Computed values

## β-Al₂TiO₅
HSE06 results
calculated energy gap: 4.76 eV

## cubic Y₂CuGa [Fm3̄m]
PBEsol results
cell volume per atom: 21.3 Å^3/atom

## orthorhombic CuAsTe [Pnma]
PBEsol results
remark: metallic, and in good metals electrons carry most of the heat; the lattice part leaves out scattering by electrons, so may be too high
softest optical mode frequency at q = 0 (negative if unstable): 34.85 cm^-1
lattice thermal conductivity (κxx + κyy + κzz)/3 at 300 K: 6.710 W m-1 K-1
Tr(κL)/3 at 300 K with zero isotopic mass variance: 6.806 W m-1 K-1

## rhombohedral AgTaCl₆ [R3̄], +1.5% biaxial strain in the (0001) plane
PET-OMAD-S+D3(BJ) (machine-learned potential) results
cell volume per atom: 23.1 Å^3/atom

## tetragonal MgNdPtGe₂ [I4̄m2]
PET-OMat-S (machine-learned potential) results
G_VRH: 48.56 GPa
polycrystalline Young's modulus (Hill): 124.0 GPa
elastic stiffness c11: 151.0 GPa
elastic stiffness c12: 55.36 GPa
elastic stiffness c13: 66.23 GPa
elastic stiffness c33: 154.5 GPa

## rhombohedral Ir₂Cu₂Ni [R3̄m]
HSE06 results
calculated energy gap: 0.00 eV

## tetragonal CaPtN [P4₂/mmc], +4.5% biaxial strain in the (110) plane
PET-MAD-S 1.6 (machine-learned potential) results
cell volume per atom: 17.6 Å^3/atom

## rhombohedral VN₂S₆ [R3], +2.25% biaxial strain in the (0001) plane
r²SCAN+D3(BJ) results
unit-cell parameter a: 5.643 Å
crystallographic density Dx: 2.794 g cm⁻³
average nearest-neighbor distance: 1.776 Å
min. V–1NN distance: 2.323 Å
longest V–neighbour distance in the first coordination sphere: 2.330 Å
strain perpendicular to the (0001) plane: -0.416 %

## TiTe3 [P21/m]
vdW-DF3-opt2 results
remark: doubtful: it includes the strain energy of another functional's geometry
heat of formation: -0.50 eV atom⁻¹

## cubic RbBaHgAs [F4̄3m]
PET-OMAD-S (machine-learned potential) results
heat of formation: -0.56 eV atom⁻¹

## monoclinic Ba₂V₂O₇ [C2/m]
BLYP results
calculated energy gap: 3.31 eV
measured: Ba2V2O7 (P-1): band gap = 3.09 eV (powder, UV-visible absorption edge)

## WCoIr [Imm2]
PBEsol results
ν_VRH: 0.298
longitudinal wave velocity of the polycrystalline aggregate: 5.355 km/s
vt (polycrystal): 2.873 km/s
θD from the mean sound velocity: 402.9 K